First-principles data

| compound | symmetry | system | theory | result | measured |
|---|---|---|---|---|---|
| hexagonal molybdenum ditelluride | P6_3/mmc, #194 | - | r²SCAN with independent particles and HSE06's gap | spread of the onset of absorption between polarisations 0.16 eV; electronic permittivity by independent particles 16.72; limiting solar efficiency of a film 500 nm thick 17.0 %; absorption coefficient at 589 nm 31.40 per μm | electronic permittivity 8.4 (2H, along c, from reflectance at 1.6 um, at liquid-nitrogen temperature) |
| tetragonal Be1 Cd4 Se5 | I-4, #82 | - | r²SCAN with independent particles and G0W0's gap | spread of the onset of absorption between polarisations 0.02 eV; electronic permittivity by independent particles 5.88; absorption coefficient at 589 nm 0.00 per μm | - |
| orthorhombic Bi2 O5 Ti1 | Cmc2_1, #36 | gap: HSE06, wavelength: 589, thickness: 500 | r²SCAN with independent particles and HSE06's gap | spread of the onset of absorption between polarisations 0.55 eV; absorption coefficient at 589 nm 0.00 per μm; limiting solar efficiency of a film 500 nm thick 0.0 %; electronic permittivity by independent particles 4.70; Abbe number 22.8 | - |
| Cu2MgSiTe3Se | Cm | - | r²SCAN with independent particles and HSE06's gap | spread of the onset of absorption between polarisations 0.06 eV; electronic permittivity by independent particles 8.17; limiting solar efficiency of a film 30 nm thick 9.8 %; absorption coefficient at 589 nm 4.50 per μm | - |
| orthorhombic Hf2 N4 Zr1 | Cmcm, #63 | - | r²SCAN with independent particles and HSE06's gap | spread of the onset of absorption between polarisations 0.55 eV; electronic permittivity by independent particles 9.61; limiting solar efficiency of a film 500 nm thick 12.8 %; absorption coefficient at 589 nm 19.31 per μm | - |
| triclinic Cu1 F1 Nb1 O3 | P-1, #2 | - | r²SCAN+U with independent particles and r²SCAN+U's gap | spread of the onset of absorption between polarisations 0.32 eV; electronic permittivity by independent particles 4.55; absorption coefficient at 589 nm 0.00 per μm; limiting solar efficiency of a film 50 nm thick 3.6 % | - |
| γ-ferrous orthosilicate | - | - | r²SCAN+U with independent particles and r²SCAN+U's gap | spread of the onset of absorption between polarisations 0.44 eV; electronic permittivity by independent particles 3.88; absorption coefficient at 589 nm 0.00 per μm; limiting solar efficiency of a film 30 nm thick 1.56 % | Fe2SiO4 (Pnma): electronic permittivity 3.35 (along a, 295 K, oscillator fit to polarized infrared reflectance) |
| tetragonal Ba2 Cu1 O4 Sc1 | P4/mmm, #123 | gap: HSE06, wavelength: 589, thickness: 500 | r²SCAN with independent particles and HSE06's gap | spread of the onset of absorption between polarisations 0.67 eV; absorption coefficient at 589 nm 0.00 per μm; limiting solar efficiency of a film 500 nm thick 0.9 %; electronic permittivity by independent particles 4.12; Abbe number 20.7 | - |
| La2Sn2O7 | Fd-3m | gap: HSE06, wavelength: 589, thickness: 500 | r²SCAN with independent particles and HSE06's gap | spread of the onset of absorption between polarisations 0.00 eV; absorption coefficient at 589 nm 0.00 per μm; limiting solar efficiency of a film 500 nm thick 0.0 %; electronic permittivity by independent particles 3.92; Abbe number 38.3 | - |
| tetragonal ordered AgIn0.5Ga0.5S2 | I-4, #82 | gap: HSE06, wavelength: 248, thickness: 500 | r²SCAN with independent particles and HSE06's gap | spread of the onset of absorption between polarisations 0.20 eV; absorption coefficient at 248 nm 32.80 per μm; limiting solar efficiency of a film 500 nm thick 22.5 %; electronic permittivity by independent particles 5.92 | - |
| In2Te5 | C2/m | gap: own, wavelength: 589, thickness: 500 | r²SCAN+rVV10 with independent particles and r²SCAN+rVV10's gap | spread of the onset of absorption between polarisations 0.18 eV; absorption coefficient at 589 nm 48.92 per μm; limiting solar efficiency of a film 500 nm thick 17.0 %; electronic permittivity by independent particles 13.96 | - |
| orthorhombic Ge1 O8 Ti3 | Cmmm, #65 | gap: HSE06, wavelength: 589, thickness: 500 | r²SCAN+rVV10 with independent particles and HSE06's gap | spread of the onset of absorption between polarisations 0.41 eV; absorption coefficient at 589 nm 0.00 per μm; limiting solar efficiency of a film 500 nm thick 0.6 %; electronic permittivity by independent particles 5.45; Abbe number 18.6 | - |
| tetragonal Ag2 Cu1 Ta1 Te4 | P-42m, #111 | - | r²SCAN+rVV10 with independent particles and HSE06's gap | spread of the onset of absorption between polarisations 0.03 eV; electronic permittivity by independent particles 8.17; limiting solar efficiency of a film 500 nm thick 10.9 %; absorption coefficient at 589 nm 0.00 per μm | - |
| monoclinic Al2 Si1 Te1 | C2/m, #12 | - | r²SCAN+rVV10 with independent particles and HSE06's gap | spread of the onset of absorption between polarisations 0.56 eV; electronic permittivity by independent particles 10.26; limiting solar efficiency of a film 500 nm thick 6.4 %; absorption coefficient at 589 nm 2.55 per μm | - |
| tetragonal Al1 Cu1 Ge1 Se4 | I-4, #82 | - | r²SCAN+rVV10 with independent particles and HSE06's gap | spread of the onset of absorption between polarisations 0.16 eV; electronic permittivity by independent particles 7.75; limiting solar efficiency of a film 500 nm thick 17.6 %; absorption coefficient at 589 nm 0.00 per μm | - |
| monoclinic O6 Sc1 V2 | Cm, #8 | - | r²SCAN+U with independent particles and r²SCAN+U's gap | spread of the onset of absorption between polarisations 0.06 eV; electronic permittivity by independent particles 5.40; absorption coefficient at 589 nm 4.08 per μm; limiting solar efficiency of a film 30 nm thick 2.34 % | - |
| trigonal ordered InSe0.5S0.5 | P3m1, #156 | - | r²SCAN with independent particles and HSE06's gap | spread of the onset of absorption between polarisations 0.14 eV; electronic permittivity by independent particles 7.02; limiting solar efficiency of a film 500 nm thick 8.8 %; absorption coefficient at 589 nm 1.52 per μm | - |
| K2NaTlO3 | P21/c | gap: HSE06, wavelength: 250, thickness: 500 | r²SCAN with independent particles and HSE06's gap | spread of the onset of absorption between polarisations 0.13 eV; absorption coefficient at 250 nm 31.80 per μm; limiting solar efficiency of a film 500 nm thick 8.7 %; electronic permittivity by independent particles 3.39 | - |
| BaAl2O(BO3)2 | R32 | gap: HSE06, wavelength: 420, thickness: 500 | r²SCAN with independent particles and HSE06's gap | spread of the onset of absorption between polarisations 1.23 eV; absorption coefficient at 420 nm 0.00 per μm; limiting solar efficiency of a film 500 nm thick 0.0 %; electronic permittivity by independent particles 2.37; Abbe number 68.3 | electronic permittivity 2.3 (along c, square of the refractive index at the longest measured wavelength) |
| tetragonal Mn2 O6 Te1 | P4_2/mnm, #136 | gap: HSE06, wavelength: 365, thickness: 500 | r²SCAN with independent particles and HSE06's gap | spread of the onset of absorption between polarisations 0.00 eV; absorption coefficient at 365 nm 74.30 per μm; limiting solar efficiency of a film 500 nm thick 15.0 %; electronic permittivity by independent particles 7.18 | - |
| triclinic Mg1 O18 V13 | P1, #1 | gap: own, wavelength: 227, thickness: 500 | r²SCAN+U with independent particles and r²SCAN+U's gap | spread of the onset of absorption between polarisations 0.03 eV; absorption coefficient at 227 nm 26.67 per μm; limiting solar efficiency of a film 500 nm thick 23.6 %; electronic permittivity by independent particles 8.75 | - |
| tetragonal tribarium silicate | I4/mcm, #140 | gap: HSE06, wavelength: 589, thickness: 500 | r²SCAN with independent particles and HSE06's gap | spread of the onset of absorption between polarisations 0.12 eV; absorption coefficient at 589 nm 0.00 per μm; limiting solar efficiency of a film 500 nm thick 0.0 %; electronic permittivity by independent particles 3.40; Abbe number 47.1 | - |
| ilmenite-type zinc metatitanate | - | gap: HSE06, wavelength: 589, thickness: 500 | r²SCAN with independent particles and HSE06's gap | spread of the onset of absorption between polarisations 0.07 eV; absorption coefficient at 589 nm 0.00 per μm; limiting solar efficiency of a film 500 nm thick 0.0 %; electronic permittivity by independent particles 4.78; Abbe number 26.8 | - |
| trigonal ordered CdTe0.5S0.5 | P3m1, #156 | - | r²SCAN with independent particles and HSE06's gap | spread of the onset of absorption between polarisations 0.74 eV; electronic permittivity by independent particles 6.35; limiting solar efficiency of a film 500 nm thick 23.4 %; absorption coefficient at 589 nm 2.88 per μm | - |
| monoclinic In1 Se2 | C2/m, #12 | - | r²SCAN with independent particles and HSE06's gap | spread of the onset of absorption between polarisations 0.22 eV; electronic permittivity by independent particles 9.29; limiting solar efficiency of a film 500 nm thick 13.0 %; absorption coefficient at 589 nm 14.15 per μm | - |
| orthorhombic Al5 As3 Se3 | Pmm2, #25 | gap: HSE06, wavelength: 589, thickness: 500 | r²SCAN+rVV10 with independent particles and HSE06's gap | spread of the onset of absorption between polarisations 0.39 eV; absorption coefficient at 589 nm 0.01 per μm; limiting solar efficiency of a film 500 nm thick 3.6 %; electronic permittivity by independent particles 6.67 | - |
| triclinic Au1 P1 S4 | P-1, #2 | - | r²SCAN with independent particles and HSE06's gap | spread of the onset of absorption between polarisations 0.13 eV; electronic permittivity by independent particles 6.16; limiting solar efficiency of a film 500 nm thick 12.4 %; absorption coefficient at 589 nm 0.00 per μm | - |
| monoclinic In1 S1 Te1 | P2_1/c, #14 | - | r²SCAN+rVV10 with independent particles and HSE06's gap | spread of the onset of absorption between polarisations 0.55 eV; electronic permittivity by independent particles 10.68; limiting solar efficiency of a film 500 nm thick 7.7 %; absorption coefficient at 589 nm 13.94 per μm | - |
| orthorhombic Sb1 Sc1 Te3 | Pnma, #62 | - | r²SCAN with independent particles and HSE06's gap | spread of the onset of absorption between polarisations 0.18 eV; electronic permittivity by independent particles 14.67; limiting solar efficiency of a film 500 nm thick 28.0 %; absorption coefficient at 589 nm 27.50 per μm | - |
| orthorhombic As1 S6 Sb3 | Pmc2_1, #26 | - | r²SCAN with independent particles and HSE06's gap | spread of the onset of absorption between polarisations 0.11 eV; electronic permittivity by independent particles 13.09; limiting solar efficiency of a film 500 nm thick 27.3 %; absorption coefficient at 589 nm 12.72 per μm | - |
| Ga2Te3 | Cc | - | r²SCAN with independent particles and HSE06's gap | spread of the onset of absorption between polarisations 0.21 eV; electronic permittivity by independent particles 10.01; limiting solar efficiency of a film 500 nm thick 18.9 %; absorption coefficient at 589 nm 7.65 per μm | - |
| Nd3NS3 | Pnma | - | r²SCAN with independent particles and HSE06's gap | spread of the onset of absorption between polarisations 0.25 eV; electronic permittivity by independent particles 6.62; limiting solar efficiency of a film 500 nm thick 9.6 %; absorption coefficient at 589 nm 0.00 per μm | - |